Computed values

ZnO [R3m] was studied in PBE0, where its mean atomic volume equals 11.9 Å^3/atom. Measurements on ZnO (P63mc) find a volume of 11.90 Å³/atom (293 K, diffraction).

Ga2SSe2 [I4_1md] was studied in DFT (r2SCAN), where its effective mass of electrons equals 0.24 m0.